Simulation summary

| Compound | Symmetry | System | Theory | Result | experimental value |
|---|---|---|---|---|---|
| Sr2CuAl7 | P-4m2, #115 | point defect Li_i | r²SCAN | binding energy of one added Li atom -0.46 eV; voltage for one added Li atom -0.46 V; volume that one added Li atom takes up 12.5 Å³; change of the cell's net moment with one Li atom added 0.00 μB | - |
| anti-ThCr2Si2-type Ce2BiO2(001) slab | - | - | r2SCAN+rVV10 | work function 5.2 eV | - |
| 1T-ZrS2 | - | point defect Bi_S | the study of a defect (r2SCAN+rVV10, against HSE06's band edges) | defect's formation energy in mid-gap, under the growth that favours it 1.84 eV | - |
| H-phase Ti2CS(10-10) slab | - | - | r2SCAN+rVV10 | surface energy 2.1 J/m2 | - |
| ScV6Ge6 | P6/mmm, #191 | - | r2SCAN, Reuss's bound at 300 K | Reuss bulk modulus at 300 K by r2SCAN 145.8 GPa | - |
| Pt3Bi2S2(310) slab | I213, #199 | - | r²SCAN | surface energy 0.7 J/m2 | - |
| B2 YAl | - | - | PBEsol | bulk modulus 68 GPa | - |
| MgCo | Fd-3m | - | r²SCAN | magnetic moment 0.8 μB/atom | - |
| ordered Sr0.5Ca0.5Al2O4 | Imm2, #44 | - | HSE06 | computed band gap 6.0 eV | - |
| Fe2Ir(001) slab | Cmcm, #63 | - | r²SCAN | surface energy 2.5 J/m2 | - |
| CdAlBiTe | R3m, #160 | - | r2SCAN+rVV10 | density 5.98 g/cm³; energy above competing phases 14 meV/atom; cohesive energy 2.76 eV/atom | - |
| MgZnO2 | Pna21 | - | HSE06 | computed least direct gap 3.87 eV; density 4.26 g/cm³; energy above competing phases 40 meV/atom | MgZnO2 (alloy, P63mc): band gap = 4.5 eV (film) |